DFT results

Crystal & Symmetry & Method & V/N [Å³/atom] & experiment \\
\hline
hexagonal RuNi2Cu intermetallic & P-6m2 & SevenNet-l3i5 (machine-learned potential) & 12.0 & - \\
hexagonal Ni3Pt intermetallic & P63/mmc & EAM (force field) & 11.4 & - \\
tetragonal Zr2SiGeO8 & I-4m2 & DFT (PBEsol) & 11.3 & - \\
monoclinic Ta8VMo intermetallic & Cm & HSE06 hybrid DFT & 17.3 & - \\
orthorhombic AgHS & Aem2 & r2SCAN+D3(BJ) & 18.1 & - \\
RbLi2InCl6 & R-3 & HSE06 hybrid DFT & 28.3 & - \\
triclinic RuCoNi3Ag3 intermetallic & P1 & PET-OMat-S (machine-learned potential) & 13.8 & - \\
monoclinic cobalt nickel germanide Co3NiGe8 & C2 & PET-OMat-S (machine-learned potential) & 14.8 & - \\
rhombohedral magnesium zinc selenide Mg4ZnSe5 & R3m & r2SCAN meta-GGA & 25.5 & - \\
orthorhombic VFeMnGeN & Fmmm & SevenNet-0 (machine-learned potential) & 11.2 & - \\
trigonal platinum palladium telluride Pt2PdTe6 & P-31m & r2SCAN meta-GGA & 25.6 & - \\
tetragonal CoInSn intermetallic & P4/mbm & SevenNet-l3i5 (machine-learned potential) & 18.6 & - \\
WC-type HfS & P-6m2 & r2SCAN meta-GGA & 17.1 & - \\
rhombohedral Ta3W5 intermetallic & R32 & PET-OMAD-S (machine-learned potential) & 16.6 & - \\
orthorhombic aluminum gallium phosphide Al2Ga3P5 & Imm2 & DFT (PBEsol) & 20.3 & - \\
monoclinic Au4Ag3In2 intermetallic & C2/m & HSE06 hybrid DFT & 18.4 & - \\
Cu3AlGa2Te6 & P31m & r2SCAN meta-GGA & 27.6 & - \\
rutile SnO2 & P42/mnm & DFT (PBEsol) & 12.2 & volume = 11.97 Å³/atom (diffraction) \\
Hf2S3 & R-3 & DFT (PBEsol) & 19.6 & - \\
orthorhombic ZnIr2Pd5 intermetallic & Imma & DFT (PBEsol) & 14.2 & - \\
tetragonal Ba4SrZn5 intermetallic & P4/mmm & r2SCAN meta-GGA & 32.9 & - \\
rhombohedral Au3AgSn3 intermetallic & R-3 & r2SCAN+SOC & 23.4 & - \\
tetragonal AgZn4 intermetallic & I4/m & DFT (PBEsol) & 14.4 & - \\
monoclinic Lu2SiGeO7 & Cm & r2SCAN meta-GGA & 13.1 & - \\